Task: estimate the PET-OMAD-S (machine-learned potential) result for ferroelectric sodium nitrite (+1% uniaxial deformation along [010]).
Answer: average volume per atom 13 Å^3/atom
In the lab, unstrained NaNO2 (Imm2) shows a volume of 13.92 Å³/atom (diffraction).

Q: What does PW91 give for tetragonal hafnium(IV) oxide ((001) plane strained biaxially by -1%)?
A: The average volume per atom is 11 Å^3/atom.
In experiments on unstrained HfO2 (P21/c), the volume is 11.53 Å³/atom (diffraction).

Q: What does PET-OMAD-S (machine-learned potential) give for MgZnHf2O6 (R3) ((0001) plane strained biaxially by -0.8%)?
A: The average volume per atom is 11 Å^3/atom.

Task: estimate the PBE+D3(BJ) result for SnPtS4 (P-3m1) ((0001) plane strained biaxially by +1%).
Answer: average volume per atom 20 Å^3/atom

Task: estimate the MACE-MPA-0 (machine-learned potential) result for TiSiN (I41md).
Answer: average volume per atom 11 Å^3/atom

Task: estimate the SCAN result for Pb4Nb2O9 (P-3m1) (at 8 GPa).
Answer: average volume per atom 15 Å^3/atom

Q: What does DFT (PBEsol) give for Au3Sn (Pm-3m)?
A: The average volume per atom is 19 Å^3/atom.

Q: What does PET-MAD-S 1.6 (machine-learned potential) give for HfTiZr2S8 (C2/m)?
A: The average volume per atom is 23 Å^3/atom.

Q: What does rVV10 give for WMoTe4 (Pmma)?
A: The average volume per atom is 27 Å^3/atom.

Task: estimate the DFT (PBEsol) result for CuBiO2 (P4mm).
Answer: average volume per atom 14 Å^3/atom

Task: estimate the revPBE result for Sc2InN3 (P-3m1) (at 3 GPa).
Answer: average volume per atom 12 Å^3/atom

Task: estimate the DFT (PBE) result for CdSc2Te4 (I-4) (-4.5% uniaxial deformation along [001]).
Answer: average volume per atom 38 Å^3/atom

Q: What does DFT (r2SCAN) give for GaScAl2O6 (Imm2)?
A: The average volume per atom is 9 Å^3/atom.

Task: estimate the DFT (PBE) result for InGa3B4O12 (R32) ((0001) plane strained biaxially by -2.4%).
Answer: average volume per atom 9 Å^3/atom

Task: estimate the DFT (PBEsol) result for CuPt-ordered InGaAs2 (R3m).
Answer: average volume per atom 25 Å^3/atom

Task: estimate the DFT (PBE) result for lithium hexafluoroarsenate(V) (LiAsF6) (R-3) (remark: doubtful).
Answer: average volume per atom 13 Å^3/atom

Task: estimate the DFT (PBE) result for BePdF6 (R-3) (-1.2% biaxial strain in the (0001) plane).
Answer: average volume per atom 10 Å^3/atom

Q: What does DFT (PBE) give for CeCu2Ge2 (I4/mmm) ((001) plane strained biaxially by +0.75%)?
A: The average volume per atom is 18 Å^3/atom.

Q: What does DFT (PBE) give for V3C2 (Pnma)?
A: The average volume per atom is 10 Å^3/atom.

Q: What does rigid-ion Morse (force field) give for SnGe2TiO8 (Cmm2)?
A: The average volume per atom is 10 Å^3/atom.

Q: What does DFT (PBE) give for CaRhO2S (P4/mmm)?
A: The average volume per atom is 15 Å^3/atom.

Task: estimate the DFT (PBE) result for Re3P2S3 (P-62m).
Answer: average volume per atom 15 Å^3/atom

Q: What does CHGNet 0.3.0 (machine-learned potential) give for α-anhydrous magnesium sulfate?
A: The average volume per atom is 11 Å^3/atom.
In the lab, it shows a volume of 11.03 Å³/atom (300 K, diffraction).

Q: What does DFT (PBE) give for Cd2GeSiO6 (R3)?
A: The average volume per atom is 11 Å^3/atom.